* MoCu (P4/nmm), at the lattice parameters of TiCu: GGA-PBEsol basal-plane ρλ 8.894 10⁻¹⁶ Ω m², out-of-plane (c-axis) ρλ product 12.18 10⁻¹⁶ Ω m²
* RuNiGe2 (P21), +3% biaxial strain in the (010) plane: GGA-PBE volume 14.3 Å^3/atom
* Ag2In (Amm2): PBE+D3(BJ) density of states N(E) averaged over approximately EF ± 0.2 eV 0.301 states/eV per atom
* In3B5As8 (Pm): r²SCAN enthalpy of formation 0.18 eV per atom
* RuPtS4 (Cmmm): GGA-PBE density of states N(E) averaged over approximately EF ± 0.2 eV 0.944 states/eV per atom
* TaNbP2 (Imm2), -0.5% uniaxial strain along [100]: GGA-PBE E(ε) − E(0) 0.345 meV per atom, stress along the uniaxial loading direction (positive for tension) -1.231 GPa
* Zn4SSeTe2 (Pm), external pressure of 1.5 GPa: GLLB-SC calculated minimum vertical band gap 1.588 eV
* Ag5In4Sn (Cm), +1% (010) biaxial strain: r²SCAN distance from indium to the furthest atom in its first coordination sphere 3.849 Å, out-of-plane strain normal to (010) -1.005 %
* SnSi3C4 (P-43m), uniaxial strain ε = -0.5% along [111]: PBE0@PBE calculated minimum vertical band gap 3.130 eV
* CaMg2PBi (P3m1): r²SCAN me* 0.38 mₑ
* La2CrO6 (I-42m): PET-OMAD-S (machine-learned potential) volume 16.1 Å^3/atom [expt.: La2CrO6 (C2/c): volume 14.26 Å³/atom (diffraction)]
* Ti2CoCu (P4/mmm), +0.5% (100) biaxial strain: DFT-LDA density of states N(E) averaged over approximately EF ± 0.2 eV 1.303 states/eV per atom, average vF 2.416 10⁵ m/s
* Mg4SnGe (P4/mmm): revPBE (remark: without LO-TO splitting) highest optical phonon frequency at Γ 293 cm-1
* TaNb5C2N4 (C2/m): GGA-PBE volume 11.0 Å^3/atom
* Zn2GeP2Cl2 (C2): PET-OMat-S+D3(BJ) (machine-learned potential) compression modulus 30 GPa
* TaV3Si3Ge (Pm): GGA-PBEsol mean distance d_avg of the 12 nearest atoms from the V site 2.706 Å